Computed values

When Se substituting for As (next to 2 Cu and 2 Ge) in CuGe2As3 (Cm) (1 in 15) is calculated with r2SCAN+SOC, the DOS within ~0.4 eV of E_F is 0.174 states/eV per atom.
We ran hybrid DFT (HSE06) on monoclinic In5NP2As2(010) (Cm) (6.1 Å thick film) and found that its IP is 5.54 eV.
We ran DFT (r2SCAN) on rhombohedral intermetallic Fe3Pt (R-3m) and found that its lattice parameter a is 8.320 Å and its c is 2.616 Å.
When a freestanding sheet of monoclinic ordered Hf0.5Ti0.5Se2 (C2/m) (1 ML) is calculated with r2SCAN+D3(BJ), the heat of formation is -1.33 eV/atom.
When monoclinic Sc2MnNiO6 (scandium manganese nickel oxide) (P21/c) is calculated with hybrid DFT (HSE06) (remark: not the ground state), the lattice parameter a is 4.988 Å, the b is 5.323 Å, the c is 8.842 Å, the crystal density is 5.080 g/cc, the mean nearest-neighbour distance is 1.932 Å and the conventional-cell β is 123.5 deg. In experiments on it, a = 4.999 Å (295 K, synchrotron powder XRD, on the paper's own axes).
We ran DFT (r2SCAN) on the (001) surface of tetragonal Ni8Te (nickel telluride) (I4/mmm) (5.4 Å thick film) and found that its mean nearest-neighbour distance is 2.420 Å, its vertical distance between the film's topmost and bottommost nuclei is 4.511 Å and its minimum interatomic distance is 2.377 Å.
When a neutral Nb-site vacancy (v_Nb) in tetragonal NbVGe2Sb2 (P4mm) (24-site supercell, all Δμ = 0 relative to the elemental phases) is calculated with r2SCAN+D3(BJ), the E_form is 2.73 eV.
We ran DFT (LDA) on monoclinic ordered Ga0.75Al0.25N(010) (Cm) (4.7 Å thick film) and found that its IP is 5.80 eV.
We ran DFT (PBEsol) on N substituting for O (N_O) in tetragonal K3FeO2 (potassium iron oxide) (P41212) (1 out of 8) and found that its lattice parameter a is 6.062 Å, its c is 14.32 Å, its mean dopant–nearest-neighbour distance is 1.671 Å and its ΔV/V (per-atom volumes) is 0.654 %.
We ran rMS-RPBEl on Mo2VSe2Te4 (P3m1) and found that its largest local spin magnetic moment μ_spin is 1.232 Bohr magnetons.
We ran DFT (r2SCAN) on the (010) surface of monoclinic Rb2CaSn2Se4 (rubidium calcium tin selenide) (C2/m) (6.2 Å thick film) (remark: doubtful: the cell's symmetry or starting geometry may have kept it from a lower structure) and found that its IP is 4.62 eV.
We ran DFT (r2SCAN) on tetragonal Pb3Sn2SeTe4(100) (I4/mmm) (8.9 Å thick film) and found that its surface energy γ is 0.23 J/m².
When the (100) surface of monoclinic MgPb6S7 (magnesium lead sulfide) (C2/m) (12.9 Å thick film) is calculated with DFT (PBEsol), the IP is 4.48 eV.
We ran DFT (r2SCAN) on the (110) surface of Ta3Mn (P4/mmm) (4.4 Å film) and found that its surface energy γ is 2.80 J/m².
We ran DFT (LDA) on S substituting for P (S_P) (8-fold site) in tetragonal NiZrP2 (nickel zirconium phosphide) (P4/nmm) (1 out of 16) (remark: doubtful: it includes the strain energy of another functional's geometry) and found that its substitution energy E_sub is -0.30 eV.
We ran DFT (r2SCAN) on a neutral Y interstitial (Y_i) in rhombohedral Y8Ge3PS4 (R-3m) (32-site supercell, all Δμ = 0 relative to the elemental phases) and found that its E_form is 4.36 eV.
We ran DFT (r2SCAN) on orthorhombic intermetallic La2PdCu(010) (Amm2) (7.9 Å thick film) and found that its mean nearest-neighbour distance is 2.834 Å, its vertical distance between the film's topmost and bottommost nuclei is 5.925 Å and its minimum interatomic distance is 2.712 Å.
When the (100) surface of tetragonal HfCu2Si2 (hafnium copper silicide) (I4/mmm) (7.4 Å thick film) is calculated with HLE17, the electron work function is 5.17 eV.
We ran hybrid DFT (HSE06) on the (100) surface of Mg5La6Ag (Cmmm) (8.2 Å film) and found that its DOS within ~0.2 eV of E_F is 0.829 states/eV per atom.
We ran hybrid DFT (HSE06) on Ga substituting for Al (Ga_Al) in monoclinic AlNbO4 (16.7% Ga doping) and found that its lattice parameter a is 12.17 Å, its b is 3.767 Å, its c is 6.481 Å, its average nearest-neighbor distance at the 6-coordinate dopant site is 1.971 Å and its ΔV/V (per-atom volumes) is 1.024 %.
We ran hybrid DFT (HSE06) on a neutral Ge-site vacancy (V_Ge) (site 5 of 5) in monoclinic Ge5S2Se2Te (Cm) (30-site supercell, all Δμ = 0 relative to the elemental phases) (remark: doubtful: it includes the strain energy of another functional's geometry) and found that its E_form is -0.04 eV.
We ran DFT (PBEsol) on orthorhombic Cu2GeS3(100) (Cmc21) (11.0 Å thick film) and found that its IP is 4.98 eV.
When the (001) surface of Au6Ag5In (Immm) (18.2 Å film) is calculated with DFT (PBEsol), the surface energy γ is 1.19 J/m².
When a neutral Zr-site vacancy (V_Zr) in trigonal ZrI3 (zirconium iodide) (P-31m) (supercell of 24 atoms) is calculated with r2SCAN+D3(BJ), the average outward displacement of the defect's nearest neighbors is -0.093 Å and the greatest distance moved by any host atom is 0.370 Å.